First-principles data

SOGGA run on orthorhombic Cu₂CaO₃ (Pmmn) finished: electronic DOS in a window of about ±0.4 eV centered on the Fermi energy = 0.283 states/eV per atom
N12 run on orthorhombic ZnTeO₃ (Pnma) finished: atomic volume = 12 A^3/atom [measured: ZnTeO3 (Pbca): volume = 14.46 Å³/atom (diffraction)]
mBEEF run on monoclinic PdCoY₄ (C2/c), (110)-oriented surface, 12.7 Å film finished: electronic DOS in a window of about ±0.2 eV centered on the Fermi energy = 1.149 states/eV per atom
PET-MAD-S 1.6+D3(BJ) (machine-learned potential) run on Hf2ZrSnS8 (C2/m) (remark: without LO-TO splitting) finished: maximum zone-center phonon frequency (no LO-TO splitting) = 343 cm⁻¹
r²SCAN run on monoclinic Ag₂BaSiS₂Te₂ (C2) finished: directional harmonic mean hole mass ⟨1/m_h*⟩⁻¹ = 0.472 mₑ
r²SCAN+SOC run on tetragonal GaZn₂Sc (P4/mmm) finished: electronic DOS in a window of about ±0.4 eV centered on the Fermi energy = 0.504 states/eV per atom
PET-OMat-S (machine-learned potential) run on rhombohedral Al₃GaPSb₃ (R3m) finished: G_Hill = 28.75 GPa, Young's modulus (Voigt–Reuss–Hill average) = 72.81 GPa, elastic stiffness coefficient c11 = 93.33 GPa, elastic stiffness coefficient c12 = 33.63 GPa, elastic stiffness coefficient c13 = 26.54 GPa, elastic stiffness coefficient c33 = 107.9 GPa
PET-MAD-S 1.6 (machine-learned potential) run on trigonal Pb₆CdZnZr₁₀ (P-31m) finished: v_t (polycrystal) = 2.414 km/s, θ_D from the mean sound velocity = 282.6 K
r²SCAN run on VMgI₄, neutral antisite iodine on the vanadium sublattice in a sheet, 36-atom cell finished: EA = 5.2 eV
PET-OMat-S (machine-learned potential) run on monoclinic Al₆Cu₆Ti (C2/m), aluminum-site lead (site 2 of 3), 1 in 12 finished: ΔE_sub = 1.9 eV
PBEsol+DMFT run on Rb2MnCu2Te4, (110) film, about 8 Å thick (on the ordered crystal's own axes) finished: maximum long-time d-shell magnetic moment in the paramagnetic phase = 3.887 μ_B, largest instantaneous d-shell magnetic moment = 4.044 μ_B
HSE06 run on monoclinic AgY₄SeS₂ (P2/m), neutral antisite silver on the selenium sublattice, 32-atom cell finished: electronic DOS in a window of about ±0.4 eV centered on the Fermi energy = 0.438 states/eV per atom
HSE06 run on Cu2CdSiS3Se (Cm) finished: calculated direct gap E_g,dir = 2.093 eV
r²SCAN+rVV10 run on orthorhombic CdMgO₂ (Pmmn), (010)-oriented surface, 9.0 Å film finished: surface energy per unit area = 1.0 J/m^2
PBEsol run on trigonal HgCdSSe (P3m1), (11-20)-oriented surface, 6.3 Å film finished: nearest-neighbor distance averaged over all atoms = 2.503 Å, film thickness measured between the outermost atomic centers = 4.703 Å, min. internuclear distance = 2.439 Å
HSE06 run on rhombohedral Al₇GaAs₄Sb₄ (R3m), antimony-site tin (site 2 of 4), 1 in 12 finished: calculated largest eigenvalue gap in the neighborhood of the Fermi level = 0.567 eV, calculated energy of the lowest unoccupied state relative to the highest occupied state = 0.000 eV
PBEsol run on hexagonal CuZr₆As₂ (P-62m), (10-10)-oriented surface, 6.4 Å film finished: vacuum work function = 3.7 eV
PET-MAD-S 1.6 (machine-learned potential) run on monoclinic Sn₂AgAs₃ (Cc) finished: atomic volume = 28 A^3/atom
PBEsol run on triclinic Zr₃Hf₃CN₃ (P1), zirconium-site tantalum (next to 2 C and 4 N), 1 in 9 (remark: doubtful: the cells may differ in a second way, such as a distortion that only some of them made, so their differences needn't come from the stated change) finished: electronic DOS in a window of about ±0.4 eV centered on the Fermi energy = 0.605 states/eV per atom
PBEsol run on trigonal ZrHf₃N₂ (P-3m1) finished: electronic DOS in a window of about ±0.4 eV centered on the Fermi energy = 0.676 states/eV per atom
HSE06 run on tetragonal Cu₂BeSiTe₄ (I-42m), copper-site zinc, 1 in 8 (remark: doubtful: it includes the strain energy of another functional's geometry) finished: ΔE_sub = 0.5 eV
r²SCAN run on rhombohedral Hg₂Cd₃STe₄ (R3m) finished: unit-cell parameter a = 4.550 Å, unit-cell edge length c = 55.67 Å
HISS run on tetragonal Pd₅La₂P₂ (P4/mmm) finished: electronic DOS in a window of about ±0.4 eV centered on the Fermi energy = 0.178 states/eV per atom
HISS run on ilmenite-type TiZnO₃, (10-11)-oriented surface, 16.7 Å film finished: EA = 3.0 eV
r²SCAN run on orthorhombic NiMoSi (Pnma), (100)-oriented surface, 6.0 Å film finished: nearest-neighbor distance averaged over all atoms = 2.348 Å, film thickness measured between the outermost atomic centers = 5.646 Å, min. internuclear distance = 2.213 Å
r²SCAN run on rhombohedral Bi₂PdSrO₆ (R3), bismuth-site silicon (site 2 of 2), 1 in 8 finished: doped-site bond distance d_avg, averaged over the 6 nearest neighbours = 1.853 Å, volumetric strain based on volume per atom = -6.073 %
optB88-vdW run on tetragonal InPt₃La₂Ge₄ (P-4m2) finished: electronic DOS in a window of about ±0.4 eV centered on the Fermi energy = 0.331 states/eV per atom
r²SCAN run on alpha-Ta₂C, tantalum-site iridium, 5.56% Ir finished: unit-cell parameter a = 3.105 Å, unit-cell edge length c = 4.910 Å, doped-site bond distance d_avg, averaged over the 3 nearest neighbours = 2.213 Å, volumetric strain based on volume per atom = -1.010 %
SevenNet-l3i5 (machine-learned potential) run on monoclinic Rh₃Pt₂Co₂ (Cm) finished: atomic volume = 14 A^3/atom
PBEsol run on orthorhombic Al₅GaCo₆ (Cmmm) finished: atomic volume = 11 A^3/atom
HSE06 run on tetragonal CdK₂SiTe₄ (I-42m) finished: atomic volume = 34 A^3/atom
HISS run on LaS2 (Pnma), (100) surface, 4.0 Å film finished: EA = 2.7 eV